Simulation summary

Q: What does HSE06 give for Co1 Ni1 Pt2 (P4/mmm, #123)?
A: The formation energy from the elements is -0.40 eV/atom.

Task: estimate the PBEsol result for Mg3Pt2Au (P4/mmm).
Answer: bulk modulus K 119 GPa

Q: What does EAM (force field) give for Co1 Ni3 Pd2 Pt2 (C2/m, #12)?
A: The θD from elastic constants is 297.0 K.

Q: What does LDA give for Hf5 O4 Zr3 (Cm, #8)?
A: The calculated VBM–CBM gap is 0.00 eV.

Q: What does r2SCAN give for silver gallium ditelluride (AgGaTe2) (I-42d, #122) (remark: doubtful: two programs disagree under PBEsol)?
A: The c-axis phonon thermal conductivity κph at T = 300 K is 1.941 W/(m K).
As measured, AgGaTe2 (I-42d) has a thermal conductivity of 1 W/(m K) (chalcopyrite, 300 K).

Q: What does PBEsol give for Au2 Ca1 O4 (I41/a, #88)?
A: The volume is 12.8 Å3/atom.
When it is measured, the volume is 12.86 Å³/atom (diffraction).

Task: estimate the HSE06 result for Al1 N1 Sc3 (P63/mmc, #194).
Answer: N(E) within ~0.2 eV of EF 0.622 states/eV per atom, polycrystalline shear modulus in the Voigt-Reuss-Hill approximation 59.17 GPa, E_Hill 145.0 GPa, elastic stiffness constant C11 197.2 GPa, elastic stiffness constant C12 42.14 GPa and elastic stiffness constant C13 25.60 GPa
In experiments on Al1 N1 Sc3 (cubic, Pm-3m), the Young's modulus is 249 GPa.

Task: estimate the r2SCAN result for Ge1 Si1 Ta2 Ti2 (P4mm, #99) (applied [110]–[001] shear of +2.25%).
Answer: mean NN distance 2.607 Å, minimum distance from Si to its nearest neighbors 2.597 Å and maximum distance from Si to its first-shell neighbors 2.660 Å